| crystal | space group | system | functional | remark | result | expt. |
|---|---|---|---|---|---|---|
| PtGe4 | Ccce | - | r2SCAN meta-GGA | - | bulk modulus 97 GPa | - |
| δ′-strontium metasilicate | P21/c | - | r2SCAN+rVV10 | - | net moment 0.00 μB/atom | - |
| Bi2MoO6 | Cmce | - | HSE06 hybrid DFT | - | theoretical band gap 0.98 eV | Bi2MoO6 (orthorhombic Aurivillius (gamma), Pca21): band gap 2.48 eV (powder, UV-vis diffuse reflectance) |
| Gd8Ga7AlO24 | P-1 | (20-3) surface | r2SCAN meta-GGA | - | ionization energy 6.46 eV | - |
| Y12Ni6Bi | Im-3 | - | r2SCAN meta-GGA | the magnetic order is undecided | net moment 0.07 μB/atom | - |
| V3Mn4Al | Im-3m | - | r2SCAN meta-GGA | - | bulk modulus 103 GPa | - |
| RbMg3Al8 | P3m1 | - | r2SCAN meta-GGA | - | density 2.14 g/cm³; energy above competing phases 83 meV/atom; cohesive energy 2.81 eV/atom; states at Fermi level 0.35 per eV per atom | - |
| ordered Ba0.9375Ca0.0625Zr0.25Ti0.75O3 | R3m | - | HSE06 hybrid DFT | - | theoretical band gap with spin-orbit coupling 4.25 eV; density 5.93 g/cm³; energy above competing phases 7 meV/atom | - |
| HfCu2 | I4/mmm | - | r2SCAN meta-GGA | - | energy of formation -0.12 eV/atom | - |
| ordered Ba0.25Sr0.75TiO3 | P4/mmm | - | r2SCAN+U | - | energy of formation -3.44 eV/atom | - |
| hcp magnesium | - | - | r2SCAN meta-GGA | - | net moment 0.00 μB/atom | - |
| Sc3SeS3 | I4132 | (100) surface | r2SCAN meta-GGA | - | adsorption energy of whole H2 in r2SCAN -0.19 eV | - |
| CeMgPd | P-62m | - | r2SCAN meta-GGA | - | density 6.44 g/cm³; cohesive energy 3.86 eV/atom | - |
| MgFeIr | P4/nmm | - | r2SCAN meta-GGA | - | energy of formation -0.25 eV/atom | - |
| Mg3SeS2 | Cc | - | r2SCAN meta-GGA | - | density 2.51 g/cm³; energy above competing phases 27 meV/atom; cohesive energy 3.84 eV/atom | - |
| Sr2YSbO6 | P21/c | - | r2SCAN meta-GGA | - | energy of formation -2.94 eV/atom | - |
| zircon-type samarium vanadate | - | - | HSE06 hybrid DFT | - | volume 14.0 Å³/atom | volume 13.89 Å³/atom (diffraction) |
| Sm2MgS4 | Fd-3m | - | r2SCAN meta-GGA | 4f moments left out | net moment 0.00 μB/atom | - |
| Hf7TiO16 | P-1 | Mo on Hf's site | r2SCAN, against HSE06's band edges | - | defect's donor level, below the conduction-band bottom 1.91 eV; defect's deepest level, from the nearer band edge 2.18 eV | - |
| Y3GeS2 | Immm | (103) surface | r2SCAN meta-GGA | on (103), next to Ge and Y | barrier to splitting gaseous H2 in r2SCAN 0.522 eV; barrier to splitting adsorbed H2 in r2SCAN 0.74 eV; transition-state energy for splitting H2 in r2SCAN 0.52 eV; energy of H2's fragments side by side in r2SCAN 0.45 eV | - |
| PrHgTl | P-62m | - | r2SCAN meta-GGA | - | density 10.95 g/cm³; energy above competing phases 60 meV/atom; states at Fermi level 0.66 per eV per atom | - |
| HgBeTe2 | I-42d | - | HSE06 hybrid DFT | - | theoretical least direct gap 1.88 eV; theoretical band gap with spin-orbit coupling 1.57 eV; density 6.91 g/cm³; energy above competing phases 24 meV/atom | - |
| ScMgAl2 | P4/mmm | C_i center | r2SCAN meta-GGA | - | binding energy of one added C atom -0.20 eV; volume that one added C atom takes up 7.5 Å³; change of the cell's net moment with one C atom added 0.00 μB | - |
| MnBO3 | C2/c | - | r2SCAN+U | - | shear modulus 76 GPa; Young's modulus 196 GPa | - |
| NaPb4Se5 (010) surface | Immm | - | r2SCAN+rVV10 | - | surface energy 0.36 J/m2 | - |
| V3CAs | Cmcm | rich: C | DFT (PBEsol) | - | surface energy of the lowest termination of the easiest face at the C-rich limit 1.52 J/m² | - |
| BGGS | P1 | - | r2SCAN+rVV10 | - | shear modulus 20 GPa; Young's modulus 52 GPa | - |
| ordered Mn5Sn1.5Ge1.5 (10-12) surface | P-62m | - | r2SCAN meta-GGA | - | work function 4.28 eV | - |
| zinc aluminate spinel (110) surface | - | - | band alignment in G0W0 (on r2SCAN's bands) | - | ionisation energy by G0W0 8.67 eV; electron affinity by G0W0 1.41 eV | - |
| Ca8Mg8(NO4)(AsO4)7F8 | C2 | - | r2SCANh | - | density 3.76 g/cm³; energy above competing phases 29 meV/atom | - |
| SrBi2O6 | P-31m | - | G₀W₀@r2SCAN | - | theoretical excess of the least direct gap over the band gap by G0W0, before the exciton 0.20 eV | - |
| PbBi11F36 | C2 | - | r2SCAN0 | the magnetic order is undecided | net moment 0.02 μB/atom | - |